First-principles data

eitelite Na₂MgC₂O₆ | r2SCAN+rVV10 | volume 10.2 Å³ per atom; vs experiment: volume = 10.52 Å³/atom (diffraction)
mu-Ni₆Nb₇ | r2SCAN meta-GGA | volume 14.3 Å³ per atom
antifluorite Mg2Sn (Fm-3m) | r2SCAN meta-GGA | volume 25.6 Å³ per atom; vs experiment: volume = 25.80 Å³/atom (diffraction)
Mg2Sn3O8 (P63mc) | r2SCAN+rVV10 | volume 12.0 Å³ per atom
Sr7PbTa16O48 (Cm) | r2SCANh | volume 13.1 Å³ per atom
cubic ZnPb₁₅Te₁₆ (Im3̄m) | HSEsol | volume 32.7 Å³ per atom
ZrIr7 (Fm-3m) | r2SCAN meta-GGA | volume 14.8 Å³ per atom
rhombohedral TiCoO₃ (R3̄) | HSE06 hybrid DFT | volume 10.3 Å³ per atom; vs experiment: volume = 10.27 Å³/atom (diffraction)
TiSn2O6 (P42/mnm) | HSE06 hybrid DFT | volume 11.4 Å³ per atom
trigonal TaTeS (P3m1) | r2SCAN+rVV10 | volume 23.1 Å³ per atom
ReRu3 (P63/mmc) | r2SCAN meta-GGA | volume 13.8 Å³ per atom
tetragonal BeCN₂ (I4̄m2) | r2SCAN meta-GGA | volume 9.4 Å³ per atom
Pb4Zr3TiO12 (Pm) | r2SCAN meta-GGA | volume 14.2 Å³ per atom
orthorhombic Ag₂Pu (Immm) | r2SCAN meta-GGA | volume 21.6 Å³ per atom
Ni3Te2 (P21/m) | r2SCAN meta-GGA | volume 17.3 Å³ per atom; vs experiment: volume = 17.41 Å³/atom (diffraction)
DyAsTe (Pnma) | optB86b-vdW | volume 24.8 Å³ per atom; vs experiment: volume = 24.71 Å³/atom (153 K, diffraction)
La4InSb2 (I-42d) | r2SCAN+rVV10 | volume 32.9 Å³ per atom
rhombohedral ZnPrPO | r2SCAN meta-GGA | volume 18.1 Å³ per atom
NaMgAs (P4/nmm) | r2SCAN+rVV10 | volume 22.6 Å³ per atom; vs experiment: volume = 23.26 Å³/atom (diffraction)
calcite CaCO₃ (R3̄c) | HSE06 hybrid DFT | volume 12.4 Å³ per atom; vs experiment: volume = 12.27 Å³/atom (diffraction)
La4Cu3Sb8 (I-42m) | r2SCAN meta-GGA | volume 26.5 Å³ per atom
hexagonal GaPtMn (P6₃/mmc) | r2SCAN meta-GGA | volume 15.1 Å³ per atom; vs experiment: volume = 15.08 Å³/atom (diffraction)
tetragonal AlGa₈Ag₁₆B₇Se₃₂ (I4̄) | HSE06 hybrid DFT | volume 22.4 Å³ per atom
monoclinic Ag₃CsSe₂ (C2/m) | r2SCAN meta-GGA | volume 26.4 Å³ per atom; vs experiment: volume = 26.02 Å³/atom (diffraction)
tetragonal ZnCuAgSiTe₄ (I4̄) | r2SCAN meta-GGA | volume 28.2 Å³ per atom
orthorhombic VMnLiO₄ (Cmcm) | HSE06 hybrid DFT | volume 11.3 Å³ per atom; vs experiment: volume = 11.45 Å³/atom (297 K, diffraction)
triclinic TaRh₇Se₃₆Cl₂₄ (P1) | r2SCAN+rVV10 | volume 26.4 Å³ per atom
orthorhombic GaCo₆Fe₅ (Immm) | r2SCAN meta-GGA | volume 11.5 Å³ per atom
triclinic Mo₂GaLiO₈ (P1̄) | r2SCAN+rVV10 | volume 12.7 Å³ per atom; vs experiment: volume = 12.93 Å³/atom (293 K, diffraction)
As2SeS2 (P21/c) | r2SCAN+D4 | volume 24.5 Å³ per atom
tetragonal GaCuSiSe₄ (I4̄) | HSE06 hybrid DFT | volume 23.6 Å³ per atom
triclinic Ti₅LiTe₁₀ (P1̄) | r2SCAN+rVV10 | volume 26.7 Å³ per atom